Simulation summary

Q: What does r²SCAN+rVV10 give for tetragonal AuCs2I7 (I4/mmm, tetragonal)?
A: The volume is 45.9 Å³/atom.

Task: estimate the r²SCAN+U+rVV10 result for orthorhombic VKBr3 (Imma, orthorhombic).
Answer: density 3.89 g/cm³ and energy above competing phases 55 meV/atom

Q: What does an optimally tuned hybrid with spin-orbit coupling give for CsNiCl3-type caesium cadmium bromide?
A: The theoretical band gap is 5.53 eV.
Experimentally, it has an optical gap of 4.1 eV (experimental value quoted from earlier work).

Task: estimate the r2SCAN meta-GGA result for cubic CuIrMg2 (Fm-3m, cubic).
Answer: volume 14.8 Å³/atom

Q: What does HSE06 hybrid DFT give for tetragonal zinc arsenide (I-42d, tetragonal)?
A: The energy of formation is -0.20 eV/atom.
Experimentally, Zn3As2 (phase not stated) has a formation enthalpy of -32.2 kcal/mol (298 K).

Task: estimate the r2SCAN meta-GGA result for tetragonal AuIrCa2 (P4/mmm, tetragonal).
Answer: net moment 0.00 μB/atom

Task: estimate the constrained RPA (on PBEsol's bands without spin) result for cubic Ni2BaF6 (Fm-3m, cubic).
Answer: repulsion U in the frontier d bands by constrained RPA 7.9 eV, Hund's coupling J in the frontier d bands by constrained RPA 0.65 eV, ratio U/W of the frontier d bands by constrained RPA 3.27 and ratio of the cost of moving an electron between two ions to its orbitals' spread by hopping 4.66

Q: What does r2SCAN meta-GGA give for Mn2VO4 (Imma)?
A: The density is 4.85 g/cm³, the energy above competing phases is 6 meV/atom and the cohesive energy is 5.48 eV/atom.

Task: estimate the r2SCAN meta-GGA result for cubic MgY3H4 (P-43m, cubic).
Answer: density 3.52 g/cm³, energy above competing phases 232 meV/atom, cohesive energy 3.32 eV/atom and states at Fermi level 0.38 per eV per atom

Q: What does rev-vdW-DF2 give for tetragonal IrTeI (P42/mmc, tetragonal)?
A: The volume is 29.1 Å³/atom.

Q: What does GGA-PBE give for L12 MnPd3 (Pm-3m)?
A: The energy of formation is -0.21 eV/atom.

Q: What does r2SCAN meta-GGA give for rhombohedral MgSr2PoO6 (R-3, rhombohedral)?
A: The theoretical band gap is 1.74 eV.

Q: What does r2SCAN meta-GGA give for NaTaWO6 (I4/mmm)?
A: The density is 6.92 g/cm³, the energy above competing phases is 22 meV/atom and the cohesive energy is 6.41 eV/atom.

Task: estimate the r2SCAN meta-GGA result for orthorhombic VLaO2N (Pna21, orthorhombic).
Answer: volume 12.1 Å³/atom

Q: What does r2SCAN meta-GGA give for KNaFeO(PO4) (Pbcm)?
A: The density is 2.66 g/cm³, the energy above competing phases is 16 meV/atom and the cohesive energy is 4.90 eV/atom.

Q: What does PBEsol+DMFT at 600 K give for rhombohedral Mn2CrLi2As3 (R-3m, rhombohedral) (double counting: following, kelvin: 600)?
A: The magnetic ions' share of the states at the poorer edge of that gap is 0.0 %.

Task: estimate the HSE06 hybrid DFT result for hexagonal YRbS2 (P-6m2, hexagonal).
Answer: energy of formation -2.04 eV/atom

Task: estimate the r²SCAN+U result for monoclinic NiCdF4 (P21/c, monoclinic).
Answer: net moment 0.00 μB/atom

Task: estimate the r²SCAN+U result for triclinic Pd3Mn13Ba8O40 (P-1, triclinic).
Answer: energy above competing phases 19 meV/atom

Q: What does r2SCAN meta-GGA give for VFe2Rh (F-43m)?
A: The largest atomic moment is 3.13 μB, the magnetisation is 1.11 T, the size of the spin polarisation at Fermi level is 18 % and the lead of parallel spins over the best other order is 71 meV per magnetic atom.

Q: What does r²SCAN+U fit to orders, mean field give for monoclinic VFeCoO5 (C2/c, monoclinic) (transition: Néel)?
A: The mean-field Néel temperature by the fit to orders is 446 K.

Task: estimate the HSE06 hybrid DFT result for orthorhombic ZnDyCsSe3 (Cmcm, orthorhombic) (remark: 4f levels left out).
Answer: theoretical band gap 3.04 eV

Task: estimate the r²SCAN+rVV10 result for orthorhombic lead dihydroxide (Cmc21, orthorhombic).
Answer: energy of formation -1.08 eV/atom
As measured, Pb(OH)2 (orthorhombic) has a formation enthalpy of -514.6 kJ/mol (298 K).

Task: estimate the r2SCAN meta-GGA result for tetragonal strontium azide (I422, tetragonal).
Answer: electronic permittivity by r2SCAN 2.84